DFT results

copper gallium sulfide(100) surface [Pmn21], 7.5-Å-thick slab
functional: PW91
calculated smallest direct gap: 1.384 eV
experiment: bulk CuGaS2 (chalcopyrite, I-42d): band gap = 2.4 eV (300 K)

β-Ge3N4 [P63/m], (0001) surface, 4.7 Å film
functional: DFT-PBE
calculated smallest direct gap: 0.405 eV

hexagonal cadmium telluride(10-10) surface, 12.1-Å-thick slab
functional: PW91
calculated smallest direct gap: 1.300 eV
experiment: CdTe (P63mc): band gap = 1.47 eV (film, UV-Vis absorption)

Hg2ZnTe3(010) surface [Imm2], 13.8-Å-thick slab
functional: DFT-HSE06
calculated smallest direct gap: 1.283 eV

bulk Janus 3R-MoSSe
functional: DFT-HSE06
calculated smallest direct gap: 2.151 eV

InGa3P4(11-20) surface [P3m1], 5.9-Å-thick slab
functional: HSE06@PBE
calculated smallest direct gap: 1.815 eV

GaAl4P4As(010) surface [Cm], 5.9-Å-thick slab
functional: DFT-PBE
calculated smallest direct gap: 0.640 eV

wurtzite boron nitride(11-20) surface, 7.6-Å-thick slab
functional: DFT-PBEsol
calculated smallest direct gap: 4.148 eV
experiment: BN (hexagonal (h-BN), P63/mmc): smallest direct gap = 6.4 eV (film, 300 K, photocurrent spectroscopy)

silver chloride, (001)-oriented film, ≈11 Å thick, Ag → Na substitution at the outermost Ag sites
functional: DFT-HSE06
calculated smallest direct gap: 4.768 eV

In3Ga3Sb2As4 [Cm]
functional: DFT-PBEsol
remark: doubtful: the gap is so narrow that the bands may be crossed or inverted
calculated smallest direct gap: 0.061 eV

3R-molybdenum ditelluride
functional: rev-vdW-DF2
calculated smallest direct gap: 1.067 eV
experiment: MoTe2 (P63/mmc): smallest direct gap = 1.06 eV (roughly, as the A exciton's energy, at an unstated temperature, by spectroscopic ellipsometry, on exfoliated multilayer flakes)

AlN [F-43m], (110) surface, 10.8 Å film
functional: DFT-PBEsol
calculated smallest direct gap: 2.671 eV
experiment: AlN (F-43m): smallest direct gap = 5.93 eV (film, spectroscopic ellipsometry)

YSc2InN4 [C2/m]
functional: DFT-PBEsol
calculated smallest direct gap: 1.238 eV

BiSbSeTe2 [R3m]
functional: HSE06@PBE
remark: doubtful: the gap is so narrow that the bands may be crossed or inverted
calculated smallest direct gap: 0.041 eV

CdZnS2(11-20) surface [R3m], 7.9-Å-thick slab
functional: HSE06@PBE
calculated smallest direct gap: 2.988 eV

zinc-blende MgSe [F-43m], (110) surface, 12.6 Å film
functional: HSE06@PBE
calculated smallest direct gap: 3.675 eV
experiment: bulk MgSe (zincblende, F-43m): band gap = 4.0 eV

lithium iodide, (110)-oriented film, slab thickness of about 10 Å
functional: HSE03
calculated smallest direct gap: 4.306 eV

CuSi2N3 [Cmc21], (110) surface, 4.7 Å film
functional: DFT-r2SCAN
calculated smallest direct gap: 3.083 eV

boron thiophosphate(100) surface [I-4], 7.9-Å-thick slab
functional: PBE0@PBE
calculated smallest direct gap: 3.858 eV
experiment: bulk BPS4 (alloy, Ibam): band gap = 3.3 eV (UV-vis-NIR spectroscopy)

HgTiN2 [P3m1], (11-20) surface, 5.1 Å film
functional: DFT (LDA)
calculated smallest direct gap: 1.456 eV

lithium niobate(001) surface [C2/c], 9.8-Å-thick slab
functional: DFT-PBEsol
calculated smallest direct gap: 2.805 eV
experiment: bulk LiNbO3 (R3c): smallest direct gap = 4.0 eV (single crystal, 298 K, direct transition)

cubic zinc sulphide(110) surface, 3.8-Å-thick slab
functional: PBEsol+D3
calculated smallest direct gap: 2.825 eV
experiment: bulk ZnS (sphalerite, F-43m): band gap = 3.67 eV

demicheleite-(I) (bismuth sulfoiodide) [Pnma], (010) face, 8.3-Å-thick slab
functional: DFT (LDA)
calculated smallest direct gap: 1.888 eV
experiment: bulk BiSI (Pnma): smallest direct gap = 1.63 eV (room-temperature photoluminescence peak)

rock-salt barium oxide(001) surface, 5.5-Å-thick slab
functional: HSE06@PBE
calculated smallest direct gap: 3.326 eV
experiment: bulk BaO (NaCl type, Fm-3m): smallest direct gap = 3.98 eV (single crystal, 2 K, direct gap at X point)